DFT results

With mTASK, we obtain for chalcopyrite CuBS₂ (+1.6% biaxial strain parallel to (100)) a computed band gap of 2.5 eV. When unstrained CuBS2 (I-42d) is measured, the band gap is 3.61 eV (powder, UV-Vis diffuse reflectance).

With HSE, we obtain for CuTaVO₆ (P-1) (P-1-type order, 33% pairs of dissimilar atoms) (remark: not the ground state) a computed band gap of 3.1 eV.